First-principles data

| formula | symmetry | case | theory | computed widest gap near the Fermi level [eV] | computed gap between filled and empty levels [eV] | largest spin moment on one atom [μB] | lab value |
|---|---|---|---|---|---|---|---|
| AgI | I-4m2 | S substituting for I, under +3% of biaxial strain in the (001) plane, 1 in 16 | HSE06 | 1.858 | 0.265 | 0.238 | undoped AgI (P63mc): band gap 2.8 eV |